According to HSEsol, alpha-potassium nitrate (space group No. 62) has a calculated minimum vertical gap between the valence and conduction bands of 5.09 eV. According to DFT-r2SCAN, monoclinic Ba(IO$_3$)$_2$·H$_2$O (space group No. 15) has a calculated minimum vertical gap between the valence and conduction bands of 4.31 eV. According to optB88-vdW, alpha-strontium orthophosphate has a calculated minimum vertical gap between the valence and conduction bands of 5.84 eV. At the DFT-HSE06 level, orthorhombic SrSn$_2$Se$_4$ (space group No. 43) (using the r2SCAN-rVV10 relaxed structure) (remark: it relaxed far from the starting structure) shows a calculated minimum vertical gap between the valence and conduction bands of 1.93 eV. According to optB88-vdW, trigonal MgBr$_2$ (magnesium bromide) (space group No. 164) has a calculated minimum vertical gap between the valence and conduction bands of 4.16 eV. As measured, it has a band gap of 8.2 eV. At the r²SCAN0 level, monoclinic NaAsS$_2$ (space group No. 14) (r2SCAN-optimized structure) shows a calculated minimum vertical gap between the valence and conduction bands of 2.81 eV. In the lab, NaAsS2 (P21/c) shows a band gap of 2.23 eV. At the r²SCANh level, Y$_3$Sc$_2$Al$_3$O$_{12}$ garnet shows a calculated minimum vertical gap between the valence and conduction bands of 5.88 eV. Experimentally, it has a band gap of 6.0 eV (garnet, 298 K). At the B3LYP level, orthorhombic YFeO3 (space group Pnma) (on the r2SCAN+U structure) shows a calculated minimum vertical gap between the valence and conduction bands of 3.55 eV. As measured, it has a band gap of 2.6 eV. According to AM05, cadmium tin phosphide chalcopyrite has a calculated minimum vertical gap between the valence and conduction bands of 0.42 eV. When it is measured, the band gap is 1.16 eV (300 K, reflectance spectra). At the HSEsol level, orthorhombic Cs$_3$Cu$_2$I$_5$ (space group No. 62) shows a calculated minimum vertical gap between the valence and conduction bands of 3.76 eV. As measured, it has an optical gap of 4.1 eV (300 K, lowest peak of the photoluminescence excitation spectrum). According to revTPSS, tetragonal Na$_3$WO$_4$Cl (space group No. 129) has a calculated minimum vertical gap between the valence and conduction bands of 4.87 eV. At the LAK level, monoclinic Ca$_5$(BO$_3$)$_3$F (space group No. 8) (r2SCAN-optimized structure) shows a calculated minimum vertical gap between the valence and conduction bands of 4.86 eV. According to G0W0 from r²SCAN, eskolaite (chromium(III) oxide) (based on the r²SCAN + U crystal structure) has a calculated minimum vertical gap between the valence and conduction bands of 3.50 eV. Measurements on Cr2O3 (corundum, R-3c) find a smallest direct gap of 3.2 eV (film, 300 K, UV-Vis-IR absorption). According to RPBE, orthorhombic CsYCdSe$_3$ (space group No. 63) has a calculated minimum vertical gap between the valence and conduction bands of 2.18 eV. In the lab, CsYCdSe3 (Cmcm) shows an optical gap of 2.54 eV (for light along the 11.1 Å axis, at an unstated temperature, by optical absorption, on a single crystal). According to HISS, rhombohedral antimony(III) telluride (space group No. 166) (using the r2SCAN-rVV10 relaxed structure) has a calculated minimum vertical gap between the valence and conduction bands of 0.56 eV. At the CAM-B3LYP level, orthorhombic Bi$_2$I$_4$O$_{13}$ (space group No. 19) (r2SCAN-optimized structure) shows a calculated minimum vertical gap between the valence and conduction bands of 7.42 eV. According to r²SCAN0, cubic PtAs$_2$ (platinum diarsenide) (space group No. 205) has a calculated minimum vertical gap between the valence and conduction bands of 2.25 eV. According to HSE06+D3, trigonal Sr$_5$Nb$_4$O$_{15}$ (space group No. 165) has a calculated minimum vertical gap between the valence and conduction bands of 4.55 eV. As measured, it has an optical gap of 4.04 eV (at an unstated temperature, from the onset of diffuse reflectance, on a powder). According to r²SCANh, alpha-vanadium(V) oxide (space group No. 59) has a calculated minimum vertical gap between the valence and conduction bands of 3.45 eV. In experiments on it, the smallest direct gap is 2.3 eV (powder, diffuse reflectance). According to B3LYP, γ-cuprous bromide (space group No. 216) (r2SCAN-optimized structure) has a calculated minimum vertical gap between the valence and conduction bands of 2.47 eV. Experiment gives it a band gap of 3.0 eV (approximate). According to DD-r²SCANH with spin-orbit coupling, cubic cesium lead trichloride (using the r2SCAN-rVV10 relaxed structure) has a calculated minimum vertical gap between the valence and conduction bands of 2.34 eV. According to HSE06, corrected for spin-orbit coupling, Mg3Sb2 (space group P-3m1) has a calculated minimum vertical gap between the valence and conduction bands of 1.63 eV. According to r²SCAN0, bromellite (beryllia) has a calculated minimum vertical gap between the valence and conduction bands of 11.09 eV. In experiments on it, the band gap is 10.59 eV (ground-state structure, not zinc-blende; at Γ). According to r²SCAN0, perovskite potassium trifluorozincate (space group No. 221) has a calculated minimum vertical gap between the valence and conduction bands of 9.57 eV. At the HSEsol level, cobalt triantimonide skutterudite shows a calculated minimum vertical gap between the valence and conduction bands of 0.85 eV. In experiments on it, the band gap is 0.23 eV (skutterudite). At the r²SCAN0 level, monoclinic NaCeP$_2$Se$_6$ (space group No. 14) shows a calculated minimum vertical gap between the valence and conduction bands of 3.97 eV. According to HSE06, corrected for spin-orbit coupling, tetragonal Li$_2$PbGeS$_4$ (space group No. 121) has a calculated minimum vertical gap between the valence and conduction bands of 2.20 eV. According to B3LYP, C-type dysprosia (remark: 4f levels left out) has a calculated minimum vertical gap between the valence and conduction bands of 5.80 eV. In the lab, Dy2O3 (Ia-3) shows a band gap of 4.8 eV. According to vdW-DF3-opt2, ZnS2 (space group Pa-3) has a calculated minimum vertical gap between the valence and conduction bands of 1.61 eV. According to DFT (LDA), tetragonal ZrO$_2$ (zirconium dioxide) (space group No. 137) has a calculated minimum vertical gap between the valence and conduction bands of 4.10 eV. In the lab, ZrO2 (tetragonal, P42/nmc) shows a smallest direct gap of 5.87 eV (film, nanostructure, 5 nm layers in Al2O3 nanolaminate, Al2O3 absorption subtracted, optical transmission and reflection). At the r²SCAN+D3 level, matlockite-type barium chloride fluoride (space group No. 129) shows a calculated minimum vertical gap between the valence and conduction bands of 5.93 eV. According to QSGW, β-NaFeO2-type lithium indium sulfide (r2SCAN-optimized structure) has a calculated minimum vertical gap between the valence and conduction bands of 4.49 eV. As measured, it has a band gap of 3.54 eV (single crystal).